{"compound": "ZnGa4As4S", "space_group": "R3m, No. 160", "method": "hybrid DFT (HSE06)", "calculated min. direct gap [eV]": 1.43, "calculated band gap including spin-orbit coupling [eV]": 1.31, "calculated minimum direct band gap with spin-orbit coupling [eV]": 1.31}
{"compound": "AgSbO3", "space_group": "Fd-3m, No. 227", "method": "hybrid DFT (HSE06)", "calculated min. direct gap [eV]": 2.12, "calculated band gap including spin-orbit coupling [eV]": 2.00, "calculated minimum direct band gap with spin-orbit coupling [eV]": 2.00, "experiment": "band gap 2.3 eV (powder, spectroscopic ellipsometry), optical gap 2.3 eV (at room temperature, by spectroscopic ellipsometry, on a polished pressed pellet)"}
{"compound": "Y6CrGe2S14", "space_group": "P1, No. 1", "method": "hybrid DFT (HSE06)", "calculated min. direct gap [eV]": 1.74}
{"compound": "KNO3 phase IV", "space_group": "Pnma", "method": "hybrid DFT (HSE06)", "calculated min. direct gap [eV]": 5.40, "calculated band gap including spin-orbit coupling [eV]": 5.40}
{"compound": "ScSeCl", "space_group": "Pmmn, No. 59", "method": "hybrid DFT (HSE06)", "calculated min. direct gap [eV]": 2.37, "calculated band gap including spin-orbit coupling [eV]": 2.23}
{"compound": "CsScGeS3", "space_group": "P21/m", "method": "r2SCAN+rVV10", "calculated min. direct gap [eV]": 1.45}
{"compound": "Cr2Ti3Nb(PO4)6", "space_group": "P1, No. 1", "method": "r2SCAN+U", "calculated min. direct gap [eV]": 0.66}
{"compound": "SrCeCuSeS2", "space_group": "Cmcm, No. 63", "method": "hybrid DFT (HSE06)", "calculated min. direct gap [eV]": 2.40}
{"compound": "WFeSi", "space_group": "F-43m, No. 216", "method": "hybrid DFT (HSE06)", "calculated min. direct gap [eV]": 1.43, "calculated band gap including spin-orbit coupling [eV]": 0.58, "calculated minimum direct band gap with spin-orbit coupling [eV]": 1.29}
{"compound": "GdAg2CrO4", "space_group": "P-3m1, No. 164", "method": "hybrid DFT (HSE06)", "calculated min. direct gap [eV]": 3.51}
{"compound": "Rb2Al2O(BO3)2", "space_group": "P21/c", "method": "hybrid DFT (HSE06)", "calculated min. direct gap [eV]": 6.08, "calculated band gap including spin-orbit coupling [eV]": 6.04}
{"compound": "C17H10ClN3O2", "space_group": "P-1, No. 2", "method": "hybrid DFT (HSE06)", "calculated min. direct gap [eV]": 3.06, "calculated band gap including spin-orbit coupling [eV]": 3.00}